compound, symmetry, system, lab value, functional, result
quaternary Heusler AlCoMnV, F-43m, -, -, r²SCAN, net magnetic moment 0.00 μB per atom
Al2NaSbTe2, I-4m2, -, -, HSEsol, formation energy -0.58 eV per atom
AlF7Pb, Cmme, -, -, r2SCAN+rVV10, formation energy -2.86 eV per atom
Zn3WN4, P-43m, -, -, r²SCAN, formation energy -0.39 eV per atom
KTlMnO4, P-3m1, -, -, r²SCAN, largest atomic moment 0.81 μB; magnetisation 0.10 T; size of the spin polarisation at Fermi level 100 %; lead of parallel spins over the best other order 4 meV per magnetic atom
KV2F6, P4/mmm, -, -, r2SCAN+U, formation energy -3.14 eV per atom
MgPd4ScSi4, P4/mmm, spin polarization neglected, -, r²SCAN, density 6.25 g/cm³; cohesive energy 4.75 eV/atom; states at Fermi level 0.47 per eV per atom
Sr2ZrNbO6, P21/c, -, -, r²SCAN, density 5.60 g/cm³; energy above competing phases 30 meV/atom; cohesive energy 6.59 eV/atom; states at Fermi level 0.25 per eV per atom
HfCr2, P63/mmc, -, -, r²SCAN, volume 15.6 Å³ per atom
GaGeMn2Ni4, C2/m, -, -, r²SCAN, formation energy -0.35 eV per atom
As3C5U6, C2/m, -, -, "the learned potential PET-OMATPES, at its own relaxed structure and not DFT's", "volume in a learned potential, at its own relaxed structure 18.28 Å³ per atom; formation energy in a learned potential, at its own relaxed structures -0.636 eV per atom; energy above rivals in a learned potential, at its own relaxed structures 32 meV per atom"
SrNi2PtO6, C2, -, -, r²SCAN, formation energy -1.41 eV per atom
H13V2Zr5, I-4m2, -, -, "the learned potential PET-OMATPES, at its own relaxed structure and not DFT's", "volume, as a learned potential alone relaxes it 8.61 Å³ per atom; formation energy, as a learned potential alone relaxes it -0.508 eV per atom; energy above rivals, as a learned potential alone relaxes it 21 meV per atom"
RbGeH3, P21/m, -, -, r2SCAN+rVV10, calculated band gap 2.57 eV
Ag2TiSe3, Cmc21, -, -, r2SCAN+rVV10, bulk modulus 36 GPa
platinic bromide, P2_1/c, -, PtBr4 (Pbca): formation enthalpy -0.3244 eV/atom (298 K), r2SCAN+rVV10, formation energy -0.31 eV per atom
LiNa2Pt3, P6_3/mmc, -, -, r²SCAN, net magnetic moment 0.00 μB per atom
Pd2AgGa, P4/mmm, -, -, r²SCAN, energy above competing phases 30 meV/atom; states at Fermi level 0.28 per eV per atom
CaMnN2, R-3m, -, -, r2SCAN+rVV10, volume 10.7 Å³ per atom
K2O12Se4Zn3, C2/c, -, "K2O12Se4Zn3 (P21/c): volume 16.41 Å³/atom (273 K, diffraction)", r2SCAN+rVV10, volume 15.7 Å³ per atom
MnHg2, P6/mmm, -, -, GGA-PBE, net magnetic moment 0.00 μB per atom
ZrCoGa, Pnma, -, -, GGA-PBE, volume 15.7 Å³ per atom
GaPd2SrZn, I4mm, -, -, r²SCAN, net magnetic moment 0.00 μB per atom
YCo4B4, P42/nmc, -, -, GGA-PBE, shear modulus 106 GPa; Young's modulus 275 GPa
ordered PtIn0.8Al1.2, I4/mmm, -, -, r²SCAN, formation energy -0.81 eV per atom
Th7Os3, P63mc, -, -, r²SCAN, bulk modulus 82 GPa
AgCl6CrCs2, R-3m, -, -, r2SCAN+U, volume 28.1 Å³ per atom
CdTi, P4/mmm, -, -, r²SCAN, bulk modulus 97 GPa
K2LiP2Sc, Pccm, -, -, HSEsol, calculated least direct gap 1.96 eV; density 2.14 g/cm³; energy above competing phases 9 meV/atom
ordered BiI1.5Cl1.5, C2, -, -, DFT-LDA, net magnetic moment 0.00 μB per atom
FeGa2, I4/mmm, -, -, r²SCAN, spin polarisation of a current along its best direction 0.0 %; largest altermagnetic splitting 0.00 eV; mean altermagnetic splitting 0.000 eV; lead of the best altermagnetic order over the best other -194.0 meV per magnetic atom
Ba2GaKSe4, I-42m, -, -, r2SCAN+rVV10, formation energy -1.69 eV per atom